When ZrO2 (P21/c) is measured, the volume is 11.74 Å³/atom (diffraction). With CHGNet 0.3.0 (machine-learned potential), we obtain for anatase-type zirconia in I4₁/amd, tetragonal an average volume per atom of 15 Å³/atom.